Calculated properties

zirconium sulfocarbide MAX phase [P63/mmc, #194], ε_biax = -1.5% in the (10-10) plane
functional: HSE06
calculated band gap: 0.0 eV
experiment: unstrained Zr2CS (211 MAX phase, hexagonal, P63/mmc): band gap = 0 eV (metallic, no gap)

Ba2PbS3 [P-3m1]
functional: PBEsol
shear modulus (Hill average): 26.67 GPa
Young's modulus (Hill average): 67.99 GPa
elastic constant C11: 83.53 GPa
elastic constant C12: 27.76 GPa
elastic constant C13: 39.27 GPa

Ca1 In1 Sc1 Se3 [Cmcm, #63]
functional: PBEsol
lowest optical phonon at the zone centre (negative if imaginary): 18.37 cm⁻¹

Ag1 Pt1 Zn2 [Fm-3m, #225]
functional: AM05
density of states within about 0.2 eV of the Fermi level: 0.290 states/eV per atom
mean Fermi velocity: 11.61 10⁵ m/s